With PBE, we obtain for the (110) surface of TiRuNiAl (space group P4mm) (8.6 Å film) a calculated band gap of 0.00 eV.

Calculations on a NaCl-type stannous selenide(110) slab (slab thickness = 4.2 Å) with PBEsol yield an electron affinity (EA) of 3.66 eV. In the lab, SnSe (orthorhombic (GeS-type, Pnma)) shows an electron affinity of 4.03 eV ((100) face, photoemission plus optical absorption).

Calculations on InYN2 (space group P3m1) with PBE yield an electron effective mass of 0.14 m_e.

Calculations on a NiPtGeSi(100) slab (space group Pmn21) (slab thickness = 3.5 Å) with SevenNet-l3i5 (machine-learned potential) yield a surface energy σ of 0.93 J/m².

Calculations on ordered NiSi0.5Ge0.5 (space group Pmc21) with RPBE yield an electronic DOS in a window of about ±0.2 eV centered on the Fermi energy of 0.274 states/eV per atom.

With r2SCAN+D3(BJ), we obtain for ordered SnSe0.25S1.75 (space group P3m1) a directional harmonic mean hole mass ⟨1/mh*⟩⁻¹ of 1.484 m_e, a max. Γ phonon freq. (computed cell) of 338.0 cm-1 and an energy relative to the composition-weighted average of SnS2 and SnSe2 in their P-3m1 forms of 3.272 meV atom⁻¹.

With PBE, we obtain for NiRuSi4 (space group C2/m) a min. internuclear distance of 2.298 Å.

With PBEsol, we obtain for Ge substituting for Sn in AgCu2Sn (space group Pmn21) (1 in 8) a lattice parameter a of 4.421 Å, a lattice constant b of 4.959 Å, a c-axis length of 5.527 Å, an average distance from the dopant site to its 12 nearest neighbors of 2.733 Å and a change in average atomic volume of -1.169 %.

Calculations on O at the N position (ON) in MoTaN (space group P4/nmm) (sublattice concentration 1/8) with PBE yield an electronic DOS in a window of about ±0.4 eV centered on the Fermi energy of 0.289 states/eV per atom.

With LDA, we obtain for cubic barium zirconium oxide (space group Pm-3m) a volume of 14.2 Å³/atom. When it is measured, the volume is 14.73 Å³/atom (diffraction).

With HSEsol, we obtain for a 2D sheet of Sb2S3 (diantimony trisulfide) (space group R-3m) (layer count 3) a VBM depth below vacuum of 5.97 eV.

Calculations on the (010) surface of TiO2 (space group Pnma) (9.4 Å film) with RPBE (remark: doubtful: it includes the strain energy of another functional's geometry) yield a surface energy σ of 0.34 J/m². As measured, TiO2 (rutile, P42/mnm) has a mean surface energy of 2.2 J/m² (surface enthalpy).

Calculations on ordered CsHgSbSe1.5S1.5 (space group Cm) with HSE06@PBE yield a calculated band gap of 1.65 eV.

Calculations on BC8 germanium with PBE yield a ρ of 5.495 g/cc, a nearest-neighbor distance averaged over all atoms of 2.478 Å, a lattice parameter a of 7.055 Å and an average distance between Ge and its 4 nearest neighbours of 2.523 Å. As measured, it has a density of 5846 kg/m³ (δ, cubic, metastable, decompressed from high pressure) and a = 6.932 Å (BC8, 298 K, metastable, recovered from high pressure, powder X-ray diffraction).

With PBE+D3(BJ), we obtain for a 2D sheet of BiTeCl (bismuth tellurium chloride) (space group P63mc) (layer count 2) (remark: doubtful) a VBM depth below vacuum of 6.85 eV.

With PBEsol, we obtain for a 2D sheet of ZrTe2 (zirconium(IV) telluride) a lattice parameter a of 3.875 Å, a lattice constant b of 6.755 Å, a nearest-neighbor distance averaged over all atoms of 2.881 Å, a height difference Δz between the highest and lowest atoms of 3.616 Å and an average distance between Te and its 3 nearest neighbours of 2.882 Å.